Formula; Space group; Case; expt.; Functional; Remark; Result
Mg3BN3; P63/mmc; +1.5% isotropic strain within the (0001) plane; -; HSE06 hybrid DFT; -; "calculated smallest direct gap 2.415 eV; E_strained − E_unstrained 3.761 meV atom⁻¹; avg. in-plane stress (+ = tension) 3.150 GPa"
At2Br; C2; -; -; HSE06+D3(BJ); -; calculated smallest direct gap 1.526 eV
C3FN; P21/m; -; -; DD-r2SCANH; -; calculated smallest direct gap 8.537 eV
CdGa2O4; P-42m; +2.4% isotropic strain within the (001) plane; unstrained CdGa2O4 (Fd-3m): band gap = 3.5 eV (powder, diffuse reflectance); HSE06 hybrid DFT; -; calculated smallest direct gap 3.079 eV
Ga3As2Sb; P63mc; using the Al3As2Sb cell parameters; -; HSE06 hybrid DFT; -; calculated smallest direct gap 0.259 eV
AgAlSe2O8; C2/m; -; -; DFT (PBEsol); doubtful: two programs disagree under PBEsol; calculated smallest direct gap 1.612 eV
Ti2Ni2GeSi; R3m; -; -; HSE12s; -; calculated smallest direct gap 1.346 eV
TlSiS3; P-31m; (0001)-plane biaxial strain: +1.5%, cell clamped out of plane; -; HISS; -; calculated smallest direct gap 1.745 eV
Al6P5As; P3m1; at 1.5 GPa; -; DFT-LDA; -; calculated smallest direct gap 2.126 eV
Li5NbO5; C2/m; -; -; HSE06 hybrid DFT; -; calculated smallest direct gap 4.878 eV
ScAgTe2; P3m1; -; -; DFT (PBEsol); -; calculated smallest direct gap 0.847 eV
GaAlO3; Pmn21; -; GaAlO3 (alloy, R-3c): band gap = 6.45 eV (film, XPS energy-loss onset); DFT (PBEsol); -; calculated smallest direct gap 2.500 eV
Cs2SbOF5; I4mm; -; -; GW (G0W0@HSE06); -; calculated smallest direct gap 7.244 eV
Cs2AgBiBr6 double perovskite; -; 1 GPa; Cs2AgBiBr6 (Fm-3m): smallest direct gap = 2.5 eV (film, optical absorption); DFT (PBEsol); -; calculated smallest direct gap 2.235 eV
InAlSb2; R3m; +1.5% isotropic strain within the (0001) plane; -; GLLB-SC; -; calculated smallest direct gap 0.841 eV
sphalerite-type CdTe; -; +2% axial strain in the [001] direction; unstrained CdTe (sphalerite, F-43m): band gap = 1.5 eV (at Γ); RS-DDH; -; calculated smallest direct gap 1.247 eV
NaCl-type MgTe; -; -; MgTe (zincblende, F-43m): band gap = 3.4 eV (direct, low temperature); HSE06 hybrid DFT; -; calculated smallest direct gap 3.025 eV
MgCdZnO3; P3m1; -; -; PBEsol+D3; -; calculated smallest direct gap 0.549 eV
Rb2YBiS4; P2/m; at 4 GPa; -; DSH; -; calculated smallest direct gap 3.543 eV
BaTiV2O8; P-3m1; -; -; HSE06 hybrid DFT; -; calculated smallest direct gap 3.825 eV
Ca2MgN2; C2/m; -1% biaxial strain in the (001) plane; -; HSE06 hybrid DFT; -; "calculated smallest direct gap 1.204 eV; E_strained − E_unstrained 1.752 meV atom⁻¹; avg. in-plane stress (+ = tension) -1.631 GPa"
monoclinic Cu2SiS3; Cc; +1.5% isotropic strain within the (001) plane; unstrained Cu2SiS3 (Cc): band gap = 2.56 eV (powder); DFT (PBEsol); -; calculated smallest direct gap 1.134 eV
Mg2CdHgSe4; Pm; -; -; HSE06 hybrid DFT; -; calculated smallest direct gap 1.740 eV
Li2CdSnBr6; R3; -; -; HSE06 hybrid DFT; -; calculated smallest direct gap 3.472 eV
Zn3In2O6; R3m; -; Zn3In2O6 (lamellar, wurtzite-type ZnO slabs interspersed with InO3 lamella, R-3m): band gap = 2.6 eV; HSE06 hybrid DFT; -; calculated smallest direct gap 2.227 eV
InGaB2N4; I-42m; (110)-plane biaxial strain: +1.6%, cell clamped out of plane; -; HSE06 hybrid DFT; -; calculated smallest direct gap 2.991 eV
β-Bi2Ti4O11; -; +1% axial strain in the [010] direction; -; HSE06 hybrid DFT; -; "calculated smallest direct gap 3.997 eV; E_strained − E_unstrained 0.946 meV atom⁻¹; applied uniaxial stress (σ > 0 for tension) 2.491 GPa"
SrMg3S4; P4/mmm; -; -; DFT (PBEsol); -; calculated smallest direct gap 2.267 eV
YAgSe2; P2/m; -; -; HSE06 hybrid DFT; -; calculated smallest direct gap 2.550 eV
Pb3PtS7Te; R3m; -; -; r2SCAN+rVV10; -; calculated smallest direct gap 0.314 eV
gamma-GaSe; R3m; +3% shear strain between [11-20] and [1-100]; unstrained GaSe (R3m): band gap = 2.0 eV; GW (G0W0@r2SCAN); -; calculated smallest direct gap 2.273 eV
CaPb2SnTe4; P4/mmm; -; -; evGW0@PBEsol; -; calculated smallest direct gap 0.818 eV